LaCo2B2 (I4/mmm) was studied in HSE06 hybrid DFT, where its softest optical mode frequency at q = 0 (negative if unstable) equals 122.8 cm-1.
Within DFT (PBEsol), rhombohedral Ca2Rh3Zn (#166) is found to have a ΔE_f of -0.44 eV per atom.
Within HSE06 hybrid DFT, ZrWO4 (Pc) (remark: doubtful) is found to have a calculated lowest direct bandgap of 0.460 eV.
Within DFT (PBEsol), tetragonal HfAg5 (#123) ((001)-plane biaxial strain: -1%) is found to have a V/N of 17.2 Å³/atom.
tetragonal MoSi (#129) (lattice parameters set to MoAl values) was studied in HSE06 hybrid DFT, where its average DOS within approximately ±0.2 eV of the Fermi level equals 0.239 states/eV per atom and its average Fermi velocity equals 4.434 10⁵ m/s.
Pb2CdSnTe4 (P4mm) (-0.8% biaxial strain in the (110) plane) was studied in PET-OMAD-S (machine-learned potential), where its E(ε) − E(0) equals 1.544 meV/atom and its avg. in-plane stress (+ = tension) equals -1.012 GPa.
SrMgZn2Ge2 (P-3m1) (-1.6% biaxial strain in the (0001) plane) was studied in r2SCAN meta-GGA, where its calculated energy band gap equals 0.00 eV.
Within r2SCAN+SOC, tetragonal KTlH2Cl4 (#97) is found to have an orientationally averaged effective hole mass (harmonic average) of 0.720 m_e.
rhombohedral Cd2AlBiO6 (#146) was studied in DFT (PBEsol), where its bulk modulus K equals 143 GPa.
Within PBEsol+D3, tetragonal RbCaAs (#129) is found to have a V/N of 33.6 Å³/atom.
hexagonal Cd2MnS3 (#186) was studied in HISS (remark: not the ground state), where its calculated energy band gap equals 2.51 eV.
tetragonal LaFeSb2 (#129) was studied in PET-OMat-S (machine-learned potential) (remark: not the ground state), where its softest optical mode frequency at q = 0 (negative if unstable) equals 60.73 cm-1.
YAlGe (Cmcm) was studied in r2SCAN meta-GGA, where its average DOS within approximately ±0.2 eV of the Fermi level equals 0.242 states/eV per atom, its free-carrier plasma energy averaged over all directions equals 3.529 eV and its directionally averaged resistivity–mean free path product equals 26.06 10⁻¹⁶ Ω m².
Measurements on unstrained WP2 (Cmc21) find a band gap of 0 eV (a metal, no gap). α-WP2 (uniaxial [100] strain of +1.5%) was studied in HSE06 hybrid DFT, where its calculated energy band gap equals 0.00 eV.
LiNaMoO4 (I-4) was studied in BEEF-vdW, where its V/N equals 16.6 Å³/atom.
Within HSE06 hybrid DFT, Sc4In3N7 (R-3m) is found to have a calculated energy band gap of 1.55 eV.
Within MACE-MPA-0 (machine-learned potential), tetragonal YCuGa2Al4 (#123) (remark: without LO-TO splitting) is found to have a highest Γ-point phonon frequency of 325 cm-1.
Within r2SCAN+D3(BJ), KNa2LaI6 (R3) (+1.5% biaxial strain in the (0001) plane) is found to have a calculated lowest direct bandgap of 3.522 eV.
Within HSE06 hybrid DFT, trigonal NbVW (#156) (remark: doubtful: it includes the strain energy of another functional's geometry) is found to have a ΔE_f of 0.01 eV per atom.
rhombohedral Li4AgBr5 (#160) was studied in B3PW91, where its calculated lowest direct bandgap equals 4.172 eV.
Within optB88-vdW, rhombohedral HgBe3S2Te2 (#160) is found to have an average DOS within approximately ±0.2 eV of the Fermi level of 0.194 states/eV per atom.
Within WC, monoclinic Pd4AuIn (#12) (P = 9 GPa) is found to have an average DOS within approximately ±0.2 eV of the Fermi level of 0.466 states/eV per atom.
Cd3Sn3S4Se2 (P3m1) was studied in HSE12s (remark: doubtful: the gap is so narrow that the bands may be crossed or inverted), where its calculated lowest direct bandgap equals 0.424 eV.
Within PET-MAD-S 1.6 (machine-learned potential), tetragonal SrPtGe3 (#107) (remark: without LO-TO splitting) is found to have a highest Γ-point phonon frequency of 216 cm-1.